| compound | space group | system | measured | theory | remark | computed band gap [eV] |
|---|---|---|---|---|---|---|
| orthorhombic CdZn5Te6 | Amm2, no. 38 | - | - | r2SCAN+rVV10 | - | 0.34 |
| trigonal Cd3SeTe2 | P3m1, no. 156 | - | - | hybrid DFT (HSE06) | - | 1.18 |
| tetragonal EuSn3 | P4/mmm, no. 123 | - | - | DFT (PBE) | - | 0.00 |
| ScInN2 | R3m | - | - | DFT (PBEsol) | - | 1.14 |
| orthorhombic GaB3N2As2 | Pmm2, no. 25 | on the lattice of GaB3N2P2 | - | HSE03 | - | 0.52 |
| rhombohedral SrCaNCl | R3m, no. 160 | - | - | DFT-LDA | - | 2.03 |
| monoclinic AuSbV2O7 | C2, no. 5 | - | - | LDA+U | - | 1.97 |
| platinum(IV) sulfide | - | two-dimensional crystal | - | MS2 | - | 2.12 |
| orthorhombic copper(II) selenate | Cmcm, no. 63 | - | - | RPBE | - | 0.00 |
| orthorhombic Ba2OI2 | Ibam, no. 72 | - | - | DFT (PBE) | - | 3.09 |
| hexagonal Sr2Ag2AsPb | P-6m2, no. 187 | - | - | DFT (r2SCAN) | - | 0.00 |
| 2H-Si0.5Ge0.5 | - | - | Si0.5Ge0.5 (alloy, amorphous): optical gap 1.43 eV (film, hydrogenated a-Si,Ge:H, about 50 at.% Ge, magnetron sputtered, Tauc plot) | PBE0@PBE | - | 1.59 |
| thortveitite-type Cd2As2O7 | C2/m | - | - | DFT (PBE) | - | 1.44 |
| rhombohedral lithium tetrafluoroaluminate | R-3m, no. 166 | - | - | HSE06@PBE | - | 8.62 |
| tetragonal Y2SiWO8 | I-4, no. 82 | - | - | DFT (PBEsol) | - | 2.89 |
| cinnabar HgTe | P3121 | - | HgTe (F-43m): band gap 0 eV (a semimetal, at an unstated temperature) | hybrid DFT (HSE06) | - | 1.08 |
| quadruple perovskite CaCu3Mn4O12 | - | - | - | WC | doubtful: the gap is so narrow that the bands may be crossed or inverted | 0.02 |
| monoclinic ordered W0.75Mo0.25O3 | Cm, no. 8 | +1.2% uniaxial strain along [100] | - | HSE06@PBE | - | 2.93 |
| theta-TaN | P-6m2 | +2.4% uniaxial strain along [1-100] | unstrained TaN (ε, hexagonal B35): band gap 0 eV (a metal, no gap) | revPBE | - | 0.00 |
| tetragonal AuIn4 | I4/mmm, no. 139 | - | - | DFT (PBEsol) | - | 0.00 |
| rhombohedral KTO | R-3, no. 148 | - | KTaO3 (perovskite, Pm-3m): band gap 3.5 eV | DFT (r2SCAN) | - | 4.55 |
| AgBP2S6 | - | two-dimensional crystal, +1.5% biaxial strain in its plane | - | PBE0@PBE | - | 2.99 |
| orthorhombic ordered NbAs0.5P0.5 | Imm2, no. 44 | -0.75% biaxial strain in the (001) plane | - | LAK | - | 0.00 |
| LaKO2 | P63/mmc | at 1 GPa | - | RPBE | - | 1.28 |